Computed values

Within LDA, RhGa2 (Fm-3m) is found to have a bulk modulus of 138 GPa. Au4Ca2GaZn3 (P-4m2) (ε_[110] = -4.5%, uniaxial) was studied in LDA, where its calculated band gap equals 0.00 eV. B2 baria was studied in r2SCAN, where its volume equals 18.3 Å³/atom. AgCu5Ni2 (Pmm2) (ε_[100] = -1%, uniaxial) was studied in r2SCAN, where its longest distance from Ag to its first shell of neighbours equals 2.781 Å and its mean transverse strain equals 0.372 %. diarsenic trisulfide (P-1) (ε_[010] = +0.5%, uniaxial) was studied in r2SCAN+D3(BJ), where its hole mass (harmonic mean over directions) equals 1.352 m_e, its energy relative to the unstrained cell equals 0.054 meV/atom and its uniaxial stress, positive in tension equals 0.134 GPa. Na (Im-3m) was studied in PBEsol, where its volume equals 36.3 Å³/atom. In the lab, it shows a volume of 37.71 Å³/atom (5 K, diffraction). Within r2SCAN, Fe4Ge (I4/m) (spins up-up-down) is found to have a magnetic moment of 0.62 μB/atom. Within SevenNet-0 (machine-learned potential), Al3Ga4P3Sb4 (R3m) is found to have a bulk modulus of 47 GPa. YbAsO4 (I41/amd) (-1.5% uniaxial strain along [001]) was studied in MS0 (remark: 4f levels left out), where its hole mass (harmonic mean over directions) equals 2.807 m_e. Within r2SCAN, Ge2NiTi2 (C2/m) is found to have a volume of 14.8 Å³/atom. Within EAM (force field), CoFe2Ni (P4/mmm) (at the lattice parameters of Fe2NiPt) is found to have an elastic constant C44 of 78.65 GPa and a Poisson's ratio (Hill average) of 0.356. Within r2SCAN, CdSe5Sn4 (R-3m) is found to have a formation energy of -0.45 eV/atom. C27H22N2O (P-1) (at 1 GPa) was studied in r2SCAN+D3(BJ), where its electron effective mass equals 2.34 m_e. Within HSE06, Br6CaK2Pb (Fm-3m) is found to have a formation energy of -1.71 eV/atom. CrMo2O8 (P-3m1) (at the lattice parameters of WMo2O8) was studied in r2SCAN+rVV10, where its mean distance to the nearest neighbour equals 1.773 Å and its mean distance from the Cr site to its 6 nearest neighbours equals 1.896 Å. As2Sb2TaZr3 (P-6m2) was studied in LDA, where its density of states within about 0.4 eV of the Fermi level equals 0.416 states/eV per atom. Within LDA, IrMgO6Zn2 (R3) (remark: doubtful: it includes the strain energy of another functional's geometry) is found to have a formation energy of -1.68 eV/atom. BaNiGe2 (Cmcm) was studied in BLYP (remark: doubtful: it includes the strain energy of another functional's geometry), where its formation energy equals -0.39 eV/atom. Fe3Mn2Ni5 (P4/mmm) was studied in PBEsol, where its transverse speed of sound in a polycrystal equals 3.547 km/s and its elastic Debye temperature equals 534.0 K. Within r2SCAN, Al2Mg3O8Si (Cm) (-0.5% isotropic strain within the (010) plane) is found to have a longest distance from Mg to its first shell of neighbours of 2.028 Å and a strain normal to the (010) plane of 0.393 %. Bi2N2O2Si (P-3m1) was studied in LDA, where its electron effective mass equals 0.55 m_e. Within r2SCAN, Ru4Pd4Ni (I4/mmm) is found to have a reflectance at 589 nm of 77.34 %, a refractive index at 589 nm of 2.679, a refractive index at 193 nm of 0.776 and an extinction coefficient at 193 nm of 2.146. CaSSeY (P4mm) was studied in r2SCAN+SOC, where its density of states within about 0.2 eV of the Fermi level equals 0.271 states/eV per atom. Within r2SCAN+rVV10, SnGe6Se3Te4 (R3m) is found to have a formation energy of -0.12 eV/atom. Within MS0, CdGeMg (F-43m) (ε_[111] = +2.25%, uniaxial) is found to have an energy relative to the unstrained cell of 1.965 meV/atom and a uniaxial stress, positive in tension of 1.393 GPa. Within r2SCAN+SOC, PoZr (P63/mmc) (ε_[1-100] = +0.5%, uniaxial) (remark: doubtful) is found to have a mean Fermi velocity of 3.519 10⁵ m/s. Within BEEF-vdW, In4S4Sn (Pa-3) is found to have a volume of 28.8 Å³/atom. Within r2SCAN, HgNa6Sn2 (C2/m) is found to have a formation energy of -0.26 eV/atom. Within PET-MAD-S 1.6 (machine-learned potential), C7Ta6Zr (C2/m) is found to have a shear modulus (Hill average) of 146.8 GPa, a Young's modulus (Hill average) of 368.7 GPa, a Poisson's ratio (Hill average) of 0.256, a longitudinal speed of sound in a polycrystal of 5.830 km/s, a transverse speed of sound in a polycrystal of 3.339 km/s and an elastic Debye temperature of 491.2 K. Within GFN1-xTB (tight binding), ordered W0.75Mo0.25S2 (Imm2) (at 2 GPa) (remark: doubtful) is found to have an electron effective mass of 1.01 m_e. ZnCdSn4O6 (Pm) (at 2.5 GPa) was studied in PBEsol (remark: doubtful: the gap is so narrow that the bands may be inverted), where its hole mass (harmonic mean over directions) equals 2.068 m_e. Within PBEsol, AlFeSn (I4mm) (+2.25% equibiaxial strain in (001), other strain components zero) is found to have a density of states within about 0.2 eV of the Fermi level of 0.197 states/eV per atom, a mean Fermi velocity of 5.910 10⁵ m/s, a spin polarisation near the Fermi level of 92.45 %, a largest spin moment on one atom of 1.213 μB, a magnetocrystalline anisotropy (positive for an easy axis) of 0.028 meV/atom and a magnetocrystalline anisotropy per volume (positive for an easy axis) of 0.282 MJ/m³.